First-principles data

TiBe3 [No. 71]; PBE; average distance from Ti to its 12 nearest neighbors 2.558 angstrom
Y2TaNbO8 [No. 5], neutral oxygen self-interstitial, 24-atom cell, from the pure elements; MACE-MPA-0 (machine-learned potential); defect formation energy 1.45 eV
ferroelectric LiNbO3, neutral lithium vacancy defect, 40-atom cell; PBEsol; avg. 1NN radial relaxation around the defect (+ outward, − inward) 0.108 angstrom; greatest distance moved by any host atom 0.139 angstrom
In2Al2N3P [Cm], (010) surface, 8.8 Å film; PBEsol; CBM depth below vacuum 4.49 eV
CoAl7 (010) [No. 12], 4.3 Å film; PBEsol; surface energy γ 1.35 J/m²
Pd2Zn [Pnma], (010) surface, 8.4 Å film; PBE (remark: doubtful); near-Fermi-level density of states (DOS, window half-width ≈ 0.2 eV) 0.337 states/eV per atom
Mg3Sc [No. 221]; PBEsol; formation enthalpy -0.03 eV per atom
LaMn2Ge2 [No. 139], neutral lanthanum vacancy defect, 25-atom cell; PBE; near-Fermi-level density of states (DOS, window half-width ≈ 0.4 eV) 0.726 states/eV per atom; DOS spin polarization near E_F -29.08 %; net μ_spin per cell 20.72 μB; maximum local spin moment 2.251 μB
AlN, silicon replacing nitrogen, 1 in 18; PBEsol; net μ_spin per cell 1 μB; maximum local spin moment 0.197 μB
beta-Ge3N4 [P63/m], Sb substituting for Ge, 1 in 12; PBE+D3; calculated widest DOS gap near the Fermi level E_F 1.239 eV; calculated gap between the highest occupied and lowest unoccupied levels 0.000 eV
Y2O3 (0001) [No. 167], 5.1 Å film; HSE06@PBE; calculated E_g (direct) 3.847 eV [measured: bulk Y2O3 (cubic, Ia-3): band gap 5.6 eV]
Cd5S3SeTe [No. 160], iodine replacing tellurium, 1 in 4; PBEsol; energy of substitution 0.15 eV
HfSiO4 [Cmmm], neutral O vacancy (next to 1 Si), 24-atom cell, from the pure elements; MACE-MPA-0 (machine-learned potential); defect formation energy 6.52 eV
SrAg2Hg (001) [No. 63], 11.3 Å film; r²SCAN (remark: doubtful: it includes the strain energy of another functional's geometry); surface energy γ 0.76 J/m²
TaMo3S6Se2 [No. 6], arsenic replacing sulfur (site 1 of 6), 8.33% As; rev-vdW-DF2; near-Fermi-level density of states (DOS, window half-width ≈ 0.4 eV) 0.303 states/eV per atom
tetragonal Zr2Fe (101), 10.4 Å film; LDA; near-Fermi-level density of states (DOS, window half-width ≈ 0.2 eV) 1.281 states/eV per atom
Pb3SnTi2O9 [No. 1], neutral oxygen vacancy defect (site 2 of 6), 45-atom cell, from the pure elements; r²SCAN; defect formation energy 3.60 eV
TaMoC2 [P-6m2], (11-20) surface, 4.4 Å film; LDA; near-Fermi-level density of states (DOS, window half-width ≈ 0.2 eV) 0.652 states/eV per atom
NaBiS2 (11-20) [No. 166], 6.1 Å film; LDA; calculated E_g (direct) 0.322 eV [measured: NaBiS2 (alloy, Fm-3m): band gap 1.4 eV (nanostructure, optical absorption)]
rock-salt YN [Fm-3m]; PBE; modulus of rigidity (Hill average) 121.0 GPa; aggregate Young's modulus Y (VRH) 289.7 GPa; elastic stiffness constant C11 314.6 GPa; elastic stiffness constant C12 81.83 GPa; elastic stiffness constant C44 124.2 GPa; Hill-averaged Poisson ratio 0.197
AgO4I (100) [No. 121], 7.8 Å film; PBE+D3 (remark: doubtful: it includes the strain energy of another functional's geometry); surface energy γ 0.40 J/m²
perovskite MgGeO3 (100) [No. 62], 10.3 Å film; LDA; calculated E_g (direct) 2.123 eV [measured: bulk MgGeO3 (Pbca): optical gap 5.68 eV (polycrystal, 295 K, diffuse reflectance)]
HfVSi4 [No. 38]; LDA (remark: doubtful: it includes the strain energy of another functional's geometry); formation enthalpy -0.47 eV per atom
CoNi4AlSi4 [No. 65]; BLYP (remark: doubtful: it includes the strain energy of another functional's geometry); energy of mixing ΔE_mix (reference states: CoNi4Al5 and CoNi4Si5, both in space group Cmmm) -17.73 meV/atom